First-principles data

Formula	Case	Method	V/N [Å³ per atom]	measured
TiAl3-type Pt3V	(100)-plane biaxial strain: +1%	DFT (PBEsol)	14.5	unstrained Pt3V (I4/mmm): volume 14.58 Å³/atom (diffraction)